First-principles data

Formula & Symmetry & Theory & Remark & Result & observed \\
\hline
B20 MnSi & - & PBE & - & DOS within ~0.2 eV of E$_F$ 0.618 states/eV per atom; spin polarisation near the Fermi level -47.75 %; largest local magnetic moment (spin contribution) 1.009 μB & ordered moment = 0.4 μB (cubic B20, for Mn, 0 K) \\
MoSeTe & P$\bar{6}$m2, #187 & r2SCAN & doubtful: it includes the strain energy of another functional's geometry & E$_f$ -0.49 eV/atom & - \\